PBE0@PBE gives the (110) zinc-blende Si₀.₅Ge₀.₅ surface (F4̄3m) (7.9 Å film, hydrogen-capped) an IP of 5.33 eV.
HSEsol gives a (001)-oriented film of SiO₂ (about 9 Å thick) an IP of 9.41 eV.
vdW-DF-cx predicts that a sheet of WMoSe4 (Pmma) (4 layers) has an IP of 5.02 eV.
LDA gives the (101̄0) wurtzite BP surface (11.1 Å film) an IP of 5.22 eV.
optB88-vdW predicts that a sheet of W2Mo3S3Se7 (Cm) (2 layers) (remark: doubtful) has an IP of 5.44 eV.
LAK predicts that the (110) chalcopyrite BeSiAs₂ surface (11.3 Å film) has an IP of 5.50 eV.
SCAN gives the (0001) layered hexagonal AlN surface (P6₃/mmc) (18.8 Å film) an IP of 5.28 eV. In the lab, AlN (P63mc) shows an ionisation energy of 9.5 eV (air-exposed epitaxial film, unchanged after sputter and anneal, synchrotron ARUPS).
LDA gives the (110) HfS₂ surface (I4̄2d) (7.8 Å film) (remark: doubtful: the cells may differ in a second way, such as a distortion that only some of them made, so their differences needn't come from the stated change) an IP of 6.80 eV.
r²SCAN predicts that an atomically thin sheet of orthorhombic GeSe (1 layer) has an IP of 4.58 eV. Experiment gives GeSe (orthorhombic (GeS-type, Pnma)) an ionisation energy of 5.47 eV (photoemission).
GGA-PBEsol predicts that the (100) surface of SnSi2Ge3 (I-4m2) (4.1 Å film, hydrogen-capped) has an IP of 4.67 eV.
GGA-PBEsol predicts that the (112̄0) CuPt-type In₀.₅Ga₀.₅P surface (8.0 Å film) has an IP of 5.31 eV.
PBE+D3(BJ) predicts that an atomically thin sheet of GaS (P6₃mc) (2 layers) has an IP of 5.94 eV. As measured, GaS (P63/mmc) has an ionisation energy of 6.5 eV.
r²SCAN gives the (010) Al₆As₅P surface (Cm) (12.1 Å film) an IP of 5.67 eV.
LDA gives the (112̄0) MnZnS₂ surface (P3m1) (5.8 Å film) (remark: not the ground state) an IP of 5.04 eV.
GGA-PBEsol predicts that the (110) ordered PbSe₀.₈Te₀.₂ surface (C2/m) (8.2 Å film) has an IP of 4.69 eV.
HSE06@PBE predicts that the (110) chalcopyrite MgSnP₂ surface (8.4 Å film) has an IP of 5.90 eV.